band alignment in G0W0 (on r²SCAN's bands) run on PbZn4Sn3O12 in R3, (11-20) surface finished: IP (G0W0) = 8.95 eV, one-shot GW electron affinity at the most stable facet = 6.23 eV
r²SCAN run on CaAu12Pb3Bi2(031) slab in #44 (remark: perhaps lowered by a distortion) finished: γ_surf = 0.70 J/m²
HSE run on Tl2Cu2SiS4 in #68 finished: calculated smallest direct band-gap energy E_g,dir = 2.10 eV
r²SCAN run on LiAl3B2O8 in #26, neutral B monovacancy finished: total magnetic moment change ΔM upon vacancy formation = 1 μ_B
HSE06+D3 run on Cd3ZnS4 in #121 finished: volume = 23.1 A^3/atom
r²SCAN run on CsSrF3 in #167 finished: volume = 21.4 A^3/atom
r²SCAN run on CuRh3Te6 in R-3 finished: mass per unit volume = 8.17 g/cm^3, E_compound − E_competing phases = 41 meV per atom, cohesive energy = 3.77 eV/atom, total DOS at the Fermi energy = 0.44 per eV per atom
r²SCAN+rVV10 run on Cu3PS4 in I-42m finished: mass per unit volume = 4.28 g/cm^3, E_compound − E_competing phases = 7 meV per atom, cohesive energy = 3.90 eV/atom
r²SCAN run on Si: silicon with 1 Ga, 1 N and 2 H added, and 1 Si removed, structure c40603 finished: energy referenced to the starting point = -3.65 eV
a fit to the RPA's screening (on r²SCAN's bands) run on PbCd2Br6 in R-3m finished: range-separation parameter μ = 1.19 Å⁻¹
r²SCAN-D4 geometry with van der Waals radii run on Ni(pyrazine)2NbOF5 at +0.5% strain finished: pore limiting diameter (PLD) = 3.12 Å
r²SCAN run on Pt3Al in Fm-3m, (111) surface finished: γ_surf = 1.33 J/m²
GGA-PBEsol run on Ge(111) terminated with 2/3 Cl and 1/3 H under +0.5% strain (remark: counted from the hydrogen-terminated face) finished: change in surface stress = -0.282 N/m
r²SCAN run on Mg2Zr5C3N3 in #160 finished: net magnetic moment μ = 0.00 μB/atom
r²SCAN run on ScNiSi3 in Cmmm, (151) surface, no spin finished: γ_surf = 1.69 J/m²
r²SCAN run on LiMgPd in #65 finished: heat of formation = -0.47 eV/atom
r²SCAN+rVV10 run on TlAg3Te2 in #12 finished: volume = 26.3 A^3/atom
r²SCAN run on ThRu3C(221) slab in #221 finished: γ_surf = 2.33 J/m²
r²SCAN run on NiGeSb in Pca21 finished: heat of formation = -0.02 eV/atom
VASP (PBEsol, Makov-Payne) run on vacancy on a threefold site of polar HfO2 at a relative chemical potential Δμ(O) of −2 eV finished: thermal trap depth of the first electron = 1.85 eV, relaxation energy (1st e⁻) = 1.01 eV, E_opt of the first trapped electron = 2.86 eV, U_eff = 0.431 eV, BE = 0.000 eV
r²SCAN+rVV10 run on TlGaF4 in #62 finished: heat of formation = -2.67 eV/atom
r²SCAN run on Cd2PCl2 in C2/m, no spin finished: volume = 24.3 A^3/atom [expt.: Cd2PCl2 (P21/c): volume 23.90 Å³/atom (diffraction)]
r²SCAN run on Pt3Ga2Si4 in P-3m1 finished: net magnetic moment μ = 0.00 μB/atom
r²SCAN run on BeAl2O4(10-11) slab in #164 (remark: may be polar) finished: γ_surf = 1.98 J/m²